First-principles data

Calculations on SiGe (P6_3mc, #186) with SCAN+rVV10 yield a theoretical E_gap of 0.78 eV. As measured, Si0.5Ge0.5 (alloy, amorphous) has an optical gap of 1.45 eV (film, hydrogenated a-Si,Ge:H, about 50 at.% Ge, glow discharge, Tauc plot).
Calculations on AgCuF6 (R-3, #148) ((11-20) plane strained biaxially by +2.4%) with DFT (PBEsol) (remark: without LO-TO splitting) yield a highest optical phonon frequency at Γ of 531 cm⁻¹.
With DFT (PBEsol), we obtain for SnSTe (P-6m2) a theoretical E_gap of 0.00 eV.
Calculations on tetradymite (Bi2Te2S) (R-3m) (+2.25% shear strain between [1-100] and [0001]) with r2SCAN+rVV10 yield a mean NN distance of 3.013 Å, a d_min(Bi–first shell) of 3.002 Å and a longest Bi–neighbour distance in the first coordination sphere of 3.035 Å.
With hybrid DFT (HSE06), we obtain for Sc2GeMoO8 (I-4, #82) a theoretical direct band gap of 4.022 eV and a directional harmonic mean hole mass ⟨1/mh*⟩⁻¹ of 2.710 m0.
With DFT (LDA), we obtain for AuBiS2 (R-3m, #166) a cell volume per atom of 27.5 Å³ per atom.
With DFT (PBEsol), we obtain for Mg3In2O6 (R3m, #160) a B0 of 129 GPa.
With B1WC, we obtain for Zn2Si2SbAs3 (C2, #5) (remark: doubtful: it includes the strain energy of another functional's geometry) a mixing energy relative to ZnSiAs2 and ZnSiSb2 in the I-42d structure of 19.02 meV per atom.
With DFT (r2SCAN), we obtain for MoAlB4 (P6/mmm, #191) (uniaxially strained by -1.6% along [1-100]) (remark: without LO-TO splitting) a highest optical phonon frequency at Γ of 944 cm⁻¹.
With HSE06+D3(BJ), we obtain for 2H-vanadium disulfide a lowest optical-branch frequency at the BZ center (negative for an imaginary mode) of 41.89 cm⁻¹.
With DFT (PBEsol), we obtain for ZrGaAl2 (I4/mmm) (at 15 GPa) a cell volume per atom of 15.5 Å³ per atom.
With rev-vdW-DF2, we obtain for hafnium trisulfide (P2_1/m, #11) (uniaxially strained by -4.5% along [010]) a theoretical E_gap of 0.56 eV. As measured, unstrained HfS3 (monoclinic P2_1/m, P21/m) has a band gap of 2.45 eV (single crystal, UV-VIS absorption).
Calculations on BaSnTe2 (R-3m, #166) with DFT (r2SCAN) (remark: doubtful) yield a directional harmonic mean hole mass ⟨1/mh*⟩⁻¹ of 0.360 m0.
Calculations on Zr4Ta4AgAu3 (I4mm, #107) with DFT (r2SCAN) yield a density of 12.90 g/cm^3, a mean NN distance of 2.859 Å, an a-axis lattice constant of 4.902 Å, a lattice parameter c of 19.15 Å, an Ag–neighbour distance averaged over the 14 closest atoms of 3.106 Å and an Au–neighbour distance averaged over the 14 closest atoms of 3.101 Å.
With DFT (r2SCAN), we obtain for dimolybdenum boride (P-31m, #162) a DOS within ~0.4 eV of EF of 0.503 states/eV per atom and a largest normal-mode wavenumber at the simulation cell's Brillouin-zone center of 697.0 cm⁻¹.
With DFT (PBEsol), we obtain for CaTl2I4 (C2/m) a lowest optical-branch frequency at the BZ center (negative for an imaginary mode) of 23.25 cm⁻¹, an average high-frequency dielectric constant of 5.007 and a zero-frequency electronic refractive index (directional average) of 2.238.